Computed values

PBEsol run on monoclinic Sn2CGe (Pm), at 3 GPa finished: longest distance from Ge to its first shell of neighbours = 2.155 Å, change in volume = -4.049 %
PBEsol run on Li2HOI (Pnma) finished: lattice constant a = 10.38 Å, lattice constant b = 5.554 Å, lattice constant c = 6.476 Å, density = 2.809 g/cm³, mean distance to the nearest neighbour = 1.679 Å [observed: a = 10.339, b = 5.567, c = 6.643 Å (diffraction, on the paper's own axes)]